Calculations on Bi3RhZrIr3O14 (space group C2) with r²SCAN yield a shear modulus of 86 GPa and a Young's modulus of 221 GPa.

Calculations on BaSr2Tc3O9 (space group Imma) with HSE06 yield a net magnetic moment of 0.00 μB per atom.

With r2SCAN+U, we obtain for FeSc2AlO6 (space group P-6m2) a density of 4.12 g/cm³ and an energy above competing phases of 33 meV/atom.

With r2SCAN+rVV10, we obtain for Rb2MgBr4 (space group I4/mmm) a volume of 33.4 Å³ per atom.

With r2SCAN+U+rVV10, we obtain for BiFe3O6 (space group P63/mcm) a volume of 12.6 Å³ per atom.

With GGA-PBEsol, we obtain for the (20-25) facet of La2Rh3Ge (space group R-3m) a work function of 3.27 eV.

Calculations on Zn2Ti3O8 (space group P3) with r²SCAN yield a net magnetic moment of 0.00 μB per atom.

Calculations on CuWNO6 (space group P-1) with r2SCAN+rVV10 yield a volume of 12.0 Å³ per atom.

Calculations on ScNi2Si3 (space group I4/mmm) with r²SCAN (remark: the magnetic order is undecided) yield a net magnetic moment of 0.06 μB per atom.

Calculations on GaSi5 (space group Pm-3n) with r²SCAN yield a computed band gap of 0.00 eV.

With HSE06, we obtain for Mn2CrTe3 (space group Ibam) a computed band gap of 2.18 eV.

Calculations on Ta3N3SeS2 (space group P-31m) with B3LYP yield a computed band gap of 1.70 eV.

With r²SCAN, we obtain for the (0001) facet of B2O3 (space group R-3c) an ionization potential of 7.54 eV.

With r2SCAN+rVV10, we obtain for Cu3Sb (space group Fm-3m) a volume of 14.5 Å³ per atom.

Calculations on Mg4Se3S (space group R3m) with r2SCAN+rVV10 yield a shear modulus of 18 GPa and a Young's modulus of 48 GPa.

With r2SCAN+rVV10, we obtain for Li2HfTeO6 (space group R3) a formation energy of -2.38 eV per atom.

With r2SCAN+rVV10, we obtain for MgCO3·5H2O (space group P1) a volume of 8.2 Å³ per atom.

With r2SCAN+U, we obtain for Fe2AlO4 (space group Imma) a formation energy of -2.20 eV per atom.

Measurements on AlF3 (R-3c) find a band gap of 11.0 eV (approximate value). With r²SCAN, we obtain for AlF3 (space group R3m) a computed band gap of 7.08 eV.

Calculations on Ba2Sr2BeO5 (space group P21/m) with r²SCAN yield a density of 5.01 g/cm³, an energy above competing phases of 79 meV/atom and a cohesive energy of 5.40 eV/atom.

Calculations on Mg2ScN2H (space group P-3m1) with r²SCAN yield a bulk modulus of 104 GPa.

Calculations on Ti3NbO8 (space group P2/m) with r2SCAN+DMFT at 600 K yield a magnetic ions' share of the states at the poorer edge of the gap by DMFT, taken as 0 if there is no gap or a wide band sets it of 0.00 %.

Calculations on RaBa2HfO5 (space group P4mm) with r²SCAN yield a formation energy of -3.21 eV per atom.

Experiment gives BaNiO2 (Cmcm) a volume of 15.58 Å³/atom (diffraction). Calculations on BaNiO2 (space group P4/nmm) with r2SCAN+U yield a volume of 14.8 Å³ per atom.